Calculated properties

Within DFT (LDA), monoclinic ordered SnS₀.₇₅Se₀.₂₅ (Pm, #6) (remark: doubtful: it includes the strain energy of another functional's geometry) is found to have a formation energy of -0.5 eV atom⁻¹. Within DFT (PBEsol), neutral antisite gallium on the nickel sublattice (Ga(Ni)) in rhombohedral Mg₂Ni₃Ga (R3̄m, #166) (supercell of 24 atoms) is found to have an average nearest-neighbor outward relaxation at the defect site of 0.038 Å and a maximum host-atom displacement of 0.093 Å. trigonal SnO₂(0001) surface (P3₁21, #152) (film thickness 10.4 Å) was studied in HSE06@PBE, where its calculated Eg (direct) equals 3.380 eV. In experiments on bulk SnO2 (P42/mnm), the band gap is 3.62 eV (300 K). Within RPBE, rhombohedral TiTaC₂(112̄0) surface (R3̄m, #166) (film thickness 9.3 Å) is found to have a calculated bandgap of 0.0 eV. CdI2-type FeCl₂ was studied in PET-OMat-S (machine-learned potential) (remark: doubtful: it includes the strain energy of another functional's geometry), where its formation energy equals -0.9 eV atom⁻¹. Measurements on FeCl2 (R-3m) find a formation enthalpy of -341.8 kJ/mol (298 K, review of thermochemical data). Within PBE+D3(BJ), a sheet of W3S4Se2 (Cm) (1 layer) is found to have a direction-averaged hole mass mh (harmonic mean) of 0.453 m₀. Within HSEsol, zincblende BN(1 1 0) surface (film thickness 3.8 Å) is found to have an ionization energy of 7.2 eV. tetragonal ordered Sr₀.₅Ca₀.₅TiO₃ (I4̄2m, #121) was studied in DFT (PBE), where its formation energy equals -3.1 eV atom⁻¹. A neutral germanium interstitial (Geᵢ) in triclinic Ge₁₁Si₃ (P1, #1) (supercell of 42 atoms) was studied in DFT (PBEsol), where its maximum host-atom displacement equals 0.213 Å. Within DFT (PBE), titanium-site tantalum (Ta(Ti)) in cubic ordered Hf₀.₇₅Ti₀.₂₅O₂ (P4̄3m, #215) (1 out of 4) is found to have a lattice parameter along the a axis of 5.082 Å, an average distance from the impurity site to the 4 nearest atoms of 1.896 Å and a ΔV_atom/V_atom of 0.493 %. Selenium-site phosphorus (P(Se)) (site 2 of 4) in trigonal TaMoSe₄ (P3̄m1, #164) (1 out of 24) was studied in r2SCAN+D3(BJ), where its DOS within ~0.4 eV of EF equals 0.333 states/eV per atom. Within DFT (PBEsol), phosphorus-site selenium (Se(P)) (4-fold site) in orthorhombic BaPd₂P₂ (Fmmm, #69) (1 out of 12) is found to have a DOS within ~0.4 eV of EF of 0.367 states/eV per atom.